DFT results

crystal  symmetry  case  theory  remark  result  experimental value
monoclinic AlCdCuS3  Cm  -  r2SCAN meta-GGA  doubtful  hole mass (harmonic mean over directions) 1.084 m_e  -
rocksalt zirconium(III) nitride  Fm-3m  -  r2SCAN meta-GGA  -  bulk modulus 264 GPa  bulk modulus 248 GPa
monoclinic Al5Ni2Ti  Cm  -  DFT (PBEsol)  -  energy of formation -0.4 eV per atom  -
Na2MnI6  Fm-3m  -  DFT (PBEsol)  -  net moment 0.4 μB per atom  -
orthorhombic Ni4AuRuSi6  Pmm2  -  HSE06 hybrid DFT  -  energy of formation -0.4 eV per atom  -
tetragonal Au5Y2P2  P4/mmm  -  PET-OMat-S (machine-learned potential)  -  elastic constant C11 110.0 GPa; elastic constant C12 87.42 GPa; elastic constant C13 93.93 GPa; elastic constant C33 96.77 GPa; elastic constant C44 -18.00 GPa  -
LiAsO2  P21/m  -  HSE06+D3  -  volume 13 Å³ per atom  -
rhombohedral Hf2Sc3N4  R-3m  -  r2SCAN-L  -  density of states within about 0.2 eV of the Fermi level 0.332 states/eV per atom  -
C6H6O4  P21  at 1 GPa  r2SCAN+D3(BJ)-ATM  -  mean electron mass 2.17 electron masses  -
tetragonal Pt9MnSc2  I4/mmm  ordering with I4/mmm symmetry, 67% of pairs unlike  PET-OMat-S (machine-learned potential)  not the ground state  transverse speed of sound in a polycrystal 2.149 km/s; elastic Debye temperature 285.0 K  -
trigonal Cu3LaP2  P-3m1  -  DFT (PBEsol)  -  density of states within about 0.2 eV of the Fermi level 0.107 states/eV per atom  -
orthorhombic PtZrGe  Pnma  -  r2SCAN+SOC  -  density of states within about 0.4 eV of the Fermi level 0.251 states/eV per atom  -
monoclinic ZnAg2SiO4  Pc  -1.6% biaxial strain parallel to (001)  r2SCAN meta-GGA  -  calculated smallest direct gap 1.169 eV  -
orthorhombic NiSc3  Cmcm  -1.5% biaxial strain parallel to (001)  MACE-MPA-0 (machine-learned potential)  -  energy relative to the unstrained cell 2.283 meV/atom; mean in-plane stress, positive in tension -1.185 GPa  -
Ti4InP3  P63/mmc  -  r2SCAN meta-GGA  -  density of states within about 0.4 eV of the Fermi level 0.538 states/eV per atom; shear modulus (Hill average) 72.18 GPa; Young's modulus (Hill average) 180.0 GPa; elastic constant C11 199.8 GPa; elastic constant C12 72.89 GPa; elastic constant C13 83.37 GPa  -
tetragonal ScLu2O2  I4/mmm  lattice parameters set to Lu2BiO2 values  HSE06 hybrid DFT  -  calculated band gap 0.0 eV  -